{"compound": "CsRbSnI6", "space_group": "F-43m", "system": "-0.75% biaxial strain in the (111) plane", "method": "PBEsol", "calculated band gap [eV]": 0.00}
{"compound": "rock-salt ScN", "space_group": "Fm-3m", "system": "-0.8% uniaxial strain along [110]", "method": "r2SCAN", "calculated band gap [eV]": 0.23, "experiment": "unstrained ScN (Fm-3m): band gap 0.9 eV"}
{"compound": "LiC", "space_group": "Immm", "system": "under biaxial strain of +1.5% in the (001) plane", "method": "PBE+D3(BJ)", "calculated band gap [eV]": 3.13}
{"compound": "Ca2ZrTiO6", "space_group": "P4mm", "method": "MS2", "calculated band gap [eV]": 3.39}
{"compound": "ordered Ti0.5Zr0.5C", "space_group": "P63mc", "method": "r2SCAN", "calculated band gap [eV]": 0.68}
{"compound": "ScLuAl2O6", "space_group": "I-42m", "method": "PBEsol", "calculated band gap [eV]": 3.00}
{"compound": "Ru4BiP", "space_group": "P4mm", "method": "r2SCAN", "calculated band gap [eV]": 0.00}
{"compound": "Mg4CdHgO6", "space_group": "P2/m", "method": "HSE06@PBE", "calculated band gap [eV]": 2.67}
{"compound": "LuTaO4", "space_group": "P-4m2", "method": "GW (G0W0@PBE)", "remark": "doubtful", "calculated band gap [eV]": 2.30}
{"compound": "BC2As", "space_group": "Pmm2", "method": "revPBE", "remark": "doubtful: so small a gap may close between the k-points", "calculated band gap [eV]": 0.09}
{"compound": "Hf4S3Te3Se2", "system": "sheet, in-plane strain: -1%, biaxial", "method": "HSE06", "remark": "doubtful: the step to a band edge, which was taken from another method's bands, may not hold here", "calculated band gap [eV]": 0.00}
{"compound": "SbNbTe4", "space_group": "P-6m2", "system": "+2.4% axial strain along [1-100] at fixed cross-section", "method": "vdW-DF2", "calculated band gap [eV]": 0.00}
{"compound": "ZrHfSiGe", "space_group": "Pmmm", "system": "with the lattice vectors of ZrTiSiGe", "method": "PBE", "calculated band gap [eV]": 0.00}
{"compound": "BeBrCl", "space_group": "Pbam", "system": "uniaxially strained by -1% along [001]", "method": "LDA", "calculated band gap [eV]": 5.36}
{"compound": "Sn2Ta2O7", "space_group": "Fd-3m", "method": "PBE", "calculated band gap [eV]": 1.51}
{"compound": "CdHfBi2", "space_group": "R-3m", "method": "PBE", "calculated band gap [eV]": 0.00}
{"compound": "lead hafnate", "space_group": "P4mm", "method": "AM05", "calculated band gap [eV]": 2.23, "experiment": "PbHfO3 (perovskite, Pbam): band gap 3.4 eV (optical measurement)"}
{"compound": "WMoS2Se2", "system": "sheet, +0.8% biaxial strain in its plane", "method": "r2SCAN+rVV10", "calculated band gap [eV]": 1.65}
{"compound": "Ba2CoMoO6", "space_group": "Fm-3m", "system": "external pressure of 5 GPa", "method": "PBEsol", "calculated band gap [eV]": 0.00}
{"compound": "Ta3Ge4Si2", "space_group": "C222", "system": "-2% uniaxial strain along [001]", "method": "PBE", "calculated band gap [eV]": 0.00}
{"compound": "Ge2SnTiO6", "space_group": "P4/mmm", "method": "PBEsol", "calculated band gap [eV]": 1.52}
{"compound": "LaSO", "space_group": "Cmce", "system": "under biaxial strain of -1.5% in the (001) plane", "method": "HSE06@PBE", "calculated band gap [eV]": 2.60, "experiment": "unstrained LaSO (Cmce): band gap 2.56 eV (powder, diffuse reflectance)"}
{"compound": "GaB2N3", "space_group": "Imm2", "method": "HSE06@PBE", "calculated band gap [eV]": 4.19}
{"compound": "Sn2GeSeTe2", "space_group": "P3m1", "method": "PBEsol", "calculated band gap [eV]": 0.18}